{"formula": "BaCdSbF", "sg": "P4/nmm", "xc": "GLLB-SC", "computed smallest valence-to-conduction band gap at the same k-point [eV]": 0.534}
{"formula": "3R-MoS₂", "sg": "#160", "case": "two-dimensional structure, 4L", "xc": "GGA-PBE", "computed smallest valence-to-conduction band gap at the same k-point [eV]": 1.525}
{"formula": "chalcopyrite CuGaSe₂", "case": "(110) slab, film 5.9 angstroms in thickness", "expt.": "bulk CuGaSe2 (I-42d): band gap = 1.7 eV (experimental value quoted from Samanta)", "xc": "GGA-PBE", "computed smallest valence-to-conduction band gap at the same k-point [eV]": 0.910}
{"formula": "B1 PbSe", "case": "(110) slab, film 17.4 angstroms in thickness", "expt.": "bulk PbSe (rocksalt, Fm-3m): smallest direct gap = 0.29 eV (300 K, direct)", "xc": "GGA-PBEsol", "computed smallest valence-to-conduction band gap at the same k-point [eV]": 0.632}
{"formula": "orthorhombic tridymite (SiO2)", "sg": "C2221", "expt.": "SiO2 (P42/mnm): optical gap = 8.75 eV (single crystal, 290 K, optical absorption threshold)", "xc": "GGA-PBE", "computed smallest valence-to-conduction band gap at the same k-point [eV]": 5.492}
{"formula": "Ga₃Al₂P₅", "sg": "#160", "case": "(112̄0) slab, film 7.8 angstroms in thickness", "xc": "GGA-PBE", "computed smallest valence-to-conduction band gap at the same k-point [eV]": 1.647}
{"formula": "GaAlN₂", "sg": "#8", "case": "(010) slab, film 6.3 angstroms in thickness", "xc": "GGA-PBE", "computed smallest valence-to-conduction band gap at the same k-point [eV]": 2.213}
{"formula": "Hf₂ZrTiN₄Br₄", "sg": "#42", "case": "two-dimensional structure, 1L", "xc": "rev-vdW-DF2", "computed smallest valence-to-conduction band gap at the same k-point [eV]": 1.465}
{"formula": "MgGeO₃ ilmenite", "case": "(0001) slab, film 18.3 angstroms in thickness", "expt.": "bulk MgGeO3 (Pbca): optical gap = 5.68 eV (polycrystal, 295 K, diffuse reflectance)", "xc": "PBE+rVV10L", "computed smallest valence-to-conduction band gap at the same k-point [eV]": 3.897}
{"formula": "BaBiO₂Br", "sg": "#107", "case": "(100) slab, film 6.1 angstroms in thickness", "xc": "GGA-PBE", "computed smallest valence-to-conduction band gap at the same k-point [eV]": 1.725}
{"formula": "GaSb", "case": "(110) slab, film thickness ~9 Å", "xc": "revPBE", "computed smallest valence-to-conduction band gap at the same k-point [eV]": 1.182}
{"formula": "Sn3S2Se4", "sg": "Cm", "case": "sheet, 1 layer", "xc": "r²SCAN+D3(BJ)", "computed smallest valence-to-conduction band gap at the same k-point [eV]": 1.126}
{"formula": "alumotantite (AlTaO₄)", "case": "(010) slab, film 17.1 angstroms in thickness", "xc": "PBE0@PBE", "computed smallest valence-to-conduction band gap at the same k-point [eV]": 5.891}
{"formula": "zinc-blende CuCl", "sg": "F-43m", "case": "(110) surface, 5.8 Å film", "expt.": "bulk CuCl (F-43m): band gap = 3.4 eV", "xc": "PBE+D3(BJ)", "remark": "doubtful: the cells may differ in a second way, such as a distortion that only some of them made, so their differences needn't come from the stated change", "computed smallest valence-to-conduction band gap at the same k-point [eV]": 1.770}
{"formula": "WMoTe4", "sg": "Pmmn", "case": "sheet, 1 layer", "xc": "DFT-LDA", "computed smallest valence-to-conduction band gap at the same k-point [eV]": 1.079}
{"formula": "In₂GaAl₃P₃As₃", "sg": "#8", "case": "(010) slab, film 18.2 angstroms in thickness", "xc": "r2SCAN meta-GGA", "computed smallest valence-to-conduction band gap at the same k-point [eV]": 1.716}
{"formula": "MgZnO₂", "sg": "#31", "case": "(100) slab, film 9.8 angstroms in thickness", "expt.": "MgZnO2 (alloy, P63mc): band gap = 4.5 eV (film)", "xc": "HSE06@PBE", "computed smallest valence-to-conduction band gap at the same k-point [eV]": 3.921}
{"formula": "KSnAs", "case": "(101̄0) slab, film thickness ~7 Å", "xc": "r2SCAN meta-GGA", "computed smallest valence-to-conduction band gap at the same k-point [eV]": 0.745}
{"formula": "WSTe", "sg": "#160", "xc": "HSE06@PBE", "computed smallest valence-to-conduction band gap at the same k-point [eV]": 1.976}
{"formula": "InAlS3", "sg": "P63/mmc", "case": "(10-10) surface, 13.5 Å film", "xc": "GGA-PBEsol", "computed smallest valence-to-conduction band gap at the same k-point [eV]": 0.773}
{"formula": "CsSbO₂", "sg": "#15", "xc": "HSE06@PBE", "computed smallest valence-to-conduction band gap at the same k-point [eV]": 3.448}
{"formula": "alpha-GeSe", "sg": "#62", "case": "two-dimensional structure, 1L", "expt.": "GeSe (Pnma): smallest direct gap = 1.52 eV (nanostructure, 4 layers, diffuse reflectance)", "xc": "HSE06@PBE", "computed smallest valence-to-conduction band gap at the same k-point [eV]": 1.671}
{"formula": "Ge₃Si", "sg": "#44", "case": "(010) slab, 13.1 Å thick hydrogen-passivated film", "xc": "HSE06@PBE", "computed smallest valence-to-conduction band gap at the same k-point [eV]": 1.040}
{"formula": "Sc₃AlN₄", "sg": "#166", "case": "(112̄0) slab, film 4.7 angstroms in thickness", "xc": "SCAN", "remark": "doubtful: the gap is so narrow that the bands may be crossed or inverted", "computed smallest valence-to-conduction band gap at the same k-point [eV]": 0.105}
{"formula": "CsI", "sg": "#225", "case": "(001) slab, film 11.5 angstroms in thickness", "expt.": "bulk CsI (Pm-3m): band gap = 6.4 eV (host lattice of activated phosphor)", "xc": "r2SCAN meta-GGA", "computed smallest valence-to-conduction band gap at the same k-point [eV]": 4.641}
{"formula": "MgSiN₂", "sg": "#156", "case": "(112̄0) slab, film 6.2 angstroms in thickness", "expt.": "MgSiN2 (Pna21): smallest direct gap = 6.35 eV (film, optical transmittance)", "xc": "HSE06@PBE", "computed smallest valence-to-conduction band gap at the same k-point [eV]": 3.181}
{"formula": "LiAlO2", "sg": "P41212", "case": "(001) surface, 9.4 Å film", "xc": "PW91", "computed smallest valence-to-conduction band gap at the same k-point [eV]": 3.849}
{"formula": "SnGeSeTe", "sg": "#6", "case": "two-dimensional structure, 2L", "xc": "r²SCAN+rVV10", "computed smallest valence-to-conduction band gap at the same k-point [eV]": 0.940}
{"formula": "Ba2LaSbO6", "sg": "C2/m", "xc": "PBE0@PBE", "computed smallest valence-to-conduction band gap at the same k-point [eV]": 6.625}
{"formula": "SnSi₂", "sg": "#141", "xc": "r2SCAN meta-GGA", "computed smallest valence-to-conduction band gap at the same k-point [eV]": 0.229}
{"formula": "GaTe", "sg": "#160", "expt.": "GaTe (P63/mmc): smallest direct gap = 1.45 eV (film, optical transmission)", "xc": "HSE06@PBE", "computed smallest valence-to-conduction band gap at the same k-point [eV]": 0.877}
{"formula": "InS", "sg": "#194", "expt.": "InS (orthorhombic, Pnnm): smallest direct gap = 2.58 eV (single crystal, 10 K, optical absorption)", "xc": "DFT-LDA", "computed smallest valence-to-conduction band gap at the same k-point [eV]": 0.550}